{"compound": "Mg₃O₄Zn", "space_group": "C2/m", "method": "HSE06+BSE", "binding energy of the lowest zero-momentum exciton [eV]": 0.578, "RI at 589 nm (incl. excitons)": 1.829}
{"compound": "indium phosphide", "space_group": "P4₂/mnm", "method": "PET-OMat-S (machine-learned potential)", "volume [Å^3/atom]": 27.9, "observed": "InP (F-43m): volume 25.03 Å³/atom (diffraction)"}
{"compound": "molybdenum diphosphide", "space_group": "Cmc2₁", "system": "+6.75% [001]/[010] shear strain", "method": "r²SCAN", "average DOS within approximately ±0.2 eV of the Fermi level [states/eV per atom]": 0.167, "polarization-averaged intraband plasma energy [eV]": 2.172, "directionally averaged resistivity–mean free path product [10⁻¹⁶ Ω m²]": 44.63, "strain-induced change in total energy [meV per atom]": 32.63, "shear stress τ [GPa]": 10.40}
{"compound": "ZrAgAl2", "space_group": "P4/mmm", "method": "r²SCAN", "average DOS within approximately ±0.2 eV of the Fermi level [states/eV per atom]": 0.359, "mean Fermi velocity ⟨vF⟩ [10⁵ m/s]": 6.217}
{"compound": "Hf2ZrAu3Ag3Zn3", "space_group": "Imm2", "method": "PBEsol", "volume [Å^3/atom]": 17.1}
{"compound": "MgIr2Sn2", "space_group": "P-3m1", "method": "HSE06", "heat of formation [eV per atom]": -0.41}
{"compound": "Ir₇Mo", "space_group": "Fm3̄m", "method": "HSE06", "computed band gap [eV]": 0.00}
{"compound": "BaSrAuAs", "space_group": "F-43m", "method": "MACE-MPA-0 (machine-learned potential)", "G_Hill [GPa]": 17.34, "polycrystalline Young's modulus (Hill) [GPa]": 44.15, "elastic stiffness constant C11 [GPa]": 66.79, "elastic stiffness constant C12 [GPa]": 15.30, "elastic stiffness constant C44 [GPa]": 13.24, "VRH Poisson's ratio": 0.273}
{"compound": "Li₂MgPbSe₄", "space_group": "I4̄", "method": "SevenNet-l3i5 (machine-learned potential)", "remark": "without LO-TO splitting", "maximum zone-center phonon frequency (no LO-TO splitting) [cm^-1]": 317}
{"compound": "MoO₁₂Y₆", "space_group": "R3̄", "method": "PBEsol", "heat of formation [eV per atom]": -3.36}
{"compound": "HfPt₂Sr", "space_group": "P4/mmm", "method": "OFR2", "volume [Å^3/atom]": 21.0}
{"compound": "STe₃Zn₄", "space_group": "Cm", "method": "r²SCAN", "lowest q = 0 optical phonon frequency ν_opt (minus sign if imaginary) [cm^-1]": 46.39}
{"compound": "Ag₂HgS₂Se₂Sn", "space_group": "Fmm2", "system": "biaxially strained by -2.4% in the (001) plane", "method": "rVV10", "strain-induced change in total energy [meV per atom]": 3.620, "direction-averaged in-plane stress σip (positive for tension) [GPa]": -0.878}
{"compound": "MgFeO4", "space_group": "Pnc2", "method": "optB88-vdW+U", "average DOS within approximately ±0.4 eV of the Fermi level [states/eV per atom]": 0.236, "spin polarization P close to the Fermi level [%]": 56.06, "maximum local spin moment [μB]": 2.627}
{"compound": "Bi₃SbY₄", "space_group": "Cmmm", "method": "r²SCAN", "volume [Å^3/atom]": 31.2}
{"compound": "Rb2AuH5", "space_group": "I4mm", "method": "MGGAC", "remark": "doubtful", "direction-averaged hole mass mh (harmonic mean) [m0]": 2.753}
{"compound": "CsIO₆Pd", "space_group": "P312", "method": "HSE06", "lowest q = 0 optical phonon frequency ν_opt (minus sign if imaginary) [cm^-1]": 49.87}
{"compound": "CoNbTi₄", "space_group": "P4/mmm", "system": "+6.75% [001]/[100] shear strain", "method": "PBEsol", "net magnetization [μ_B/atom]": 0.03}
{"compound": "thortveitite-type indium germanate", "method": "HSE06", "computed minimum direct band gap [eV]": 3.892, "observed": "band gap 4.43 eV"}
{"compound": "lanthanum aluminate", "space_group": "Imma", "method": "vdW-DF3-opt1", "lowest q = 0 optical phonon frequency ν_opt (minus sign if imaginary) [cm^-1]": 28.71}
{"compound": "AgCu₄Li₅", "space_group": "Cmmm", "method": "r²SCAN", "heat of formation [eV per atom]": -0.02}
{"compound": "In4Sn2TeS", "space_group": "I-4", "method": "PBEsol", "elastic stiffness constant C44 [GPa]": 20.95, "VRH Poisson's ratio": 0.322, "speed of sound (longitudinal, polycrystalline) [km/s]": 3.333, "S-wave velocity of the polycrystalline material [km/s]": 1.707, "Debye temperature (elastic) [K]": 177.3}
{"compound": "tiemannite (mercury selenide)", "system": "biaxially strained by +2% in the (110) plane", "method": "r²SCAN", "remark": "without LO-TO splitting", "maximum zone-center phonon frequency (no LO-TO splitting) [cm^-1]": 112, "observed": "unstrained HgSe (F-43m): highest zone-centre phonon 132 cm⁻¹ (far-infrared reflectivity)"}
{"compound": "BiLi₂Rb", "space_group": "R3̄m", "method": "PET-MAD-S 1.6 (machine-learned potential)", "remark": "without LO-TO splitting", "maximum zone-center phonon frequency (no LO-TO splitting) [cm^-1]": 368}